Calculated properties

Ca2Ta2O7 (calcium pyrotantalate) (C2); PBE0; theoretical bandgap energy 5.7 eV
Ruddlesden-Popper strontium orthotitanate (I4/mmm); BLYP (remark: the highest of several in any direction); longitudinal optical phonon frequency at the Γ point 665 1/cm
C15 lanthanum dialuminide; rVV10; bulk modulus B 69 GPa; vs observed: bulk modulus 69 GPa
double perovskite Cs2NaFeCl6 (Fm-3m); RPBE (remark: the highest polar mode's); Γ-point TO mode frequency 198 1/cm
ZrSnS3 (Pnma); r2SCAN0; theoretical bandgap energy 2.5 eV; vs observed: band gap 1.16 eV (powder, optical measurement)
AlAs (aluminum arsenide); r2SCAN+rVV10 (remark: without LO-TO splitting); ω_max(Γ) 360 1/cm; vs observed: highest zone-centre phonon 363 cm⁻¹ (zinc blende, Raman)
tetragonal scheelite BiVO4 (I41/a), on the r2SCAN structure; PBEsol+DMFT at 600 K, paramagnetic; theoretical bandgap energy 2.5 eV
triclinic thallium antimony sulfide; optB88-vdW; formation energy -0.4 eV/atom
rutile MnF2 (P42/mnm); HSE06+D3 (remark: D3 may have made this false); bulk modulus B 96 GPa; vs observed: bulk modulus 88.47 GPa (rutile, 300 K, isothermal, Hill average of single-crystal constants, pulse ultrasonic)
rock-salt YS (Fm-3m); HSE; formation energy -2.2 eV/atom
CaCl2-type calcium bromide (Pnnm); HSEsol; average volume per atom 32 Å³ per atom; vs observed: volume 32.74 Å³/atom (diffraction)
beta-germanium nitride (P6_3/m); r²SCAN; formation energy -0.1 eV/atom; vs observed: Ge3N4 (phase not stated): formation enthalpy -15.1 kcal/mol (298 K)
trigonal magnesium antimonide; revPBE+D3; average volume per atom 25 Å³ per atom; vs observed: volume 26.18 Å³/atom (diffraction)
rock-salt sodium bromide; B3LYP; theoretical bandgap energy 5.6 eV; vs observed: band gap 7.5 eV (NaCl structure, approximate value)
BiTeI (bismuth telluroiodide) (P3m1); B3LYP (remark: it relaxed far from the starting structure); theoretical bandgap energy 2.3 eV; vs observed: band gap 0.36 eV (trigonal polar layered, optical spectroscopy)
SbSBr (antimony sulfobromide) (Pnma); RPBE (remark: it relaxed far from the starting structure); lattice constant a 10.681 Å; b-axis lattice constant 4.087 Å; lattice parameter c 11.447 Å; vs observed: a = 8.26, b = 3.97, c = 9.79 Å (diffraction, on the paper's own axes)